cubic CoCr4Rh [F-43m] / SevenNet-l3i5 (machine-learned potential) / V/N 12.4 Å³/atom
wurtzite lithium bromide / LDA / V/N 23.0 Å³/atom [measured: LiBr (Fm-3m): volume 20.81 Å³/atom (diffraction)]
monoclinic Cd5HgS3Te3 [Cm], biaxial ε∥ = +1.6%, (001) plane / PBEsol / V/N 29.7 Å³/atom
A15 Cr3Ge, biaxial ε∥ = -4.5%, (111) plane / PET-OMAD-S (machine-learned potential) / V/N 11.0 Å³/atom
MgC2 [P42/mnm], +0.8% biaxial strain in the (001) plane / LDA / V/N 12.3 Å³/atom
orthorhombic C4H4I2ZnN2 [Imma] / rVV10 / V/N 15.0 Å³/atom
orthorhombic Au4In [Imma] / PET-OMat-S (machine-learned potential) / V/N 19.1 Å³/atom
cubic CaO2 (calcium dioxide) [Fm-3m] / MACE-MPA-0 (machine-learned potential) / V/N 14.1 Å³/atom